DFT results

[the Bethe-Salpeter equation for an X-ray absorption spectrum (on r2SCAN's bands)] GeS2F12 (space group Pnnm, orthorhombic), element: S: S K-edge XANES first-peak cross section (BSE) = 1.52 Mb
[Boltzmann equation in r2SCAN] CsB6As5 (space group C2/m, monoclinic), temperature: 300: average frequency-normalised phonon broadening at 300 K at the r2SCAN level = 1.0 %
[r2SCAN+rVV10] ordered Hg0.75Cd0.25Br2 (space group R-3m, rhombohedral): density = 6.27 g/cc, energy above the convex hull of competing phases = 18 meV per atom, E_coh = 1.93 eV/atom
[r2SCAN+U] Ta3FeBi2O12 (space group Pc, monoclinic): computed bandgap energy = 2.68 eV
[r²SCAN] Mg2HfZr3N6 (space group P-1): enthalpy of formation = -1.75 eV/atom
[r²SCAN] NaSr2Ta3O9 (space group P-3c1), (0001) surface: work function φ = 2.17 eV
[derived from AMSET without the carriers' screening of phonons (r2SCAN's bands fitted to HSE06's, with spin-orbit coupling), and from the phonons' Boltzmann equation (r2SCAN+rVV10)] GaInAu2Te4 (space group I222, orthorhombic), temperature: 300: p-type zT_max at 600 K with κ_lat extrapolated from 300 K = 1.26
[r²SCAN] Nb3Si (space group I-4): cell volume per atom = 17.0 A^3/atom; vs observed: Nb3Si (Pm-3m): volume = 18.79 Å³/atom (diffraction)
[r²SCAN] AlGePN4 (space group I2_12_12_1, orthorhombic): average sound velocity vm = 5.89 km/s, maximum speed of sound in any direction = 10.39 km/s, minimum acoustic velocity v_min over all propagation directions = 3.87 km/s, acoustic impedance Z (polycrystal) = 41.2 MRayl, Cahill's glass limit of the phonon thermal conductivity at 300 K = 1.59 W/m-K
[r2SCAN+rVV10] HfBeSi (space group I41md): plasma frequency for light polarized along a = 2.18 eV, ωp (E ∥ b) = 2.18 eV, ωp,c = 2.19 eV, maximum plasma frequency over all directions = 2.19 eV
[Boltzmann equation in the hybrid HSE06] LiGeAsO5 (space group P-1, triclinic), temperature: 300: average lattice thermal conductivity at 300 K from the Boltzmann transport equation (HSE06) = 16.91 W/m-K, lowest principal lattice thermal conductivity κ_lat at T = 300 K with the HSE06 hybrid functional = 3.64 W/m-K, lattice thermal conductivity anisotropy κ_max/κ_min at 300 K (HSE06) = 6.5, average frequency-normalised phonon broadening at 300 K at the HSE06 level = 1.8 %, wave-like tunneling fraction of κL at 300 K from the Boltzmann transport equation with HSE06 = 2.56 %
[PBE0] ordered Hf0.5Ti0.5O2 (space group I4_1md, tetragonal): computed smallest direct gap = 5.00 eV, computed band gap with SOC = 4.78 eV, density = 7.03 g/cc, energy above the convex hull of competing phases = 57 meV per atom; vs observed: Hf0.5Ti0.5O2 (Pbcn): density = 7.21 g/cm³; Hf0.5Ti0.5O2 (orthorhombic, Pbcn): optical gap = 3.42 eV (film, as deposited, indirect allowed transition, XPS Hf:Ti 0.48:0.52, optical absorption)